cubic GGG (Gd₃Ga₅O₁₂) [Ia-3d]
functional: optB88-vdW
bulk modulus: 159 GPa
lab value: bulk modulus 168 GPa (garnet, single crystal, from measured elastic constants, Brillouin scattering)

A15 trimolybdenum silicide [Pm-3n]
functional: HSE06+D3
bulk modulus: 307 GPa

cubic yttrium hexaboride (YB₆) [Pm-3m]
functional: B3LYP
bulk modulus: 175 GPa
lab value: bulk modulus 165.9 GPa (cubic CaB6-type, 300 K, synchrotron X-ray diffraction in diamond anvil cell)

cubic ytterbium monoarsenide (YbAs) [Fm-3m]
functional: vdW-DF2
bulk modulus: 50 GPa
lab value: bulk modulus 85 GPa (295 K, synchrotron powder X-ray diffraction under pressure)

tetragonal dimolybdenum nitride (Mo₂N) [I4₁/amd]
functional: r2SCAN+rVV10
bulk modulus: 326 GPa
lab value: Mo2N (phase not stated): bulk modulus 301 GPa

zircon-type thulium(III) phosphate
functional: revPBE
bulk modulus: 129 GPa
lab value: bulk modulus 144 GPa (zircon, 300 K, high-pressure XRD)

AlB2-type scandium diboride
functional: SCAN
bulk modulus: 199 GPa
lab value: bulk modulus 196 GPa (powder, high-pressure X-ray diffraction)

BaMgF4 [Cmc21]
functional: revPBE+D3, Reuss's bound, as under hydrostatic pressure
bulk modulus: 52 GPa
lab value: bulk modulus 60.65 GPa (orthorhombic, 293 K, adiabatic, Hill average of single-crystal constants, ultrasonic pulse)

orthorhombic NaOsO₃ [Pnma]
functional: r2SCAN, Reuss's bound at 300 K
bulk modulus: 161 GPa
lab value: bulk modulus 152 GPa (orthorhombic perovskite, synchrotron XRD compression to 41 GPa)

rutile MnF2 [P42/mnm]
functional: AM05
bulk modulus: 88 GPa
lab value: bulk modulus 86 GPa

powellite (calcium molybdenum oxide)
functional: r²SCAN
bulk modulus: 85 GPa
lab value: bulk modulus 82 GPa (high-pressure X-ray diffraction)

H-phase Ti₂CS
functional: LDA
bulk modulus: 209 GPa
lab value: bulk modulus 191 GPa (powder, 298 K, high-pressure XRD)

rhombohedral antimony tritelluride
functional: r2SCANh
bulk modulus: 22 GPa
lab value: bulk modulus 40 GPa (equation of state with B' = 4.0)

body-centered cubic elemental sodium
functional: PET-OMAD, Reuss's bound at 300 K, on a structure that the potential relaxed and DFT didn't
bulk modulus: 7 GPa
lab value: bulk modulus 6.3 GPa (293 K)

dwornikite (NiSO₄·H₂O)
functional: HSEsol, Reuss's bound, as under hydrostatic pressure
bulk modulus: 65 GPa
lab value: bulk modulus 63.4 GPa (single crystal, single-crystal XRD in a diamond-anvil cell to 2.3 GPa)

cubic caesium silver bismuth bromide
functional: PBE0
bulk modulus: 21 GPa
lab value: bulk modulus 27.3 GPa